compound & symmetry & case & functional & remark & result & experiment \\
\hline
rhombohedral In2Ag & R3m & uniaxial strain ε = +1.5% along [11-20] & PET-MAD-S 1.6 (machine-learned potential) & doubtful: the cells may differ in a second way, such as a distortion that only some of them made, so their differences needn't come from the stated change & energy relative to the unstrained cell -11.56 meV/atom; uniaxial stress, positive in tension 1.050 GPa & - \\
hexagonal Co2Ti & P63/mmc & - & r2SCAN meta-GGA & doubtful & net moment 0.53 μB per atom & - \\
rhombohedral Ni3PtCo3 & R3m & uniaxial strain ε = +2% along [0001] & DFT (PBEsol) & - & density of states within about 0.2 eV of the Fermi level 1.275 states/eV per atom; spin polarisation near the Fermi level -73.16 %; largest spin moment on one atom 1.708 μB; energy relative to the unstrained cell 4.806 meV/atom; uniaxial stress, positive in tension 6.934 GPa & - \\
demicheleite-(Cl) (BiSCl) & - & - & HSE06@PBE & - & computed smallest direct gap 2.506 eV & band gap 1.89 eV (experimental value quoted from Springer Materials) \\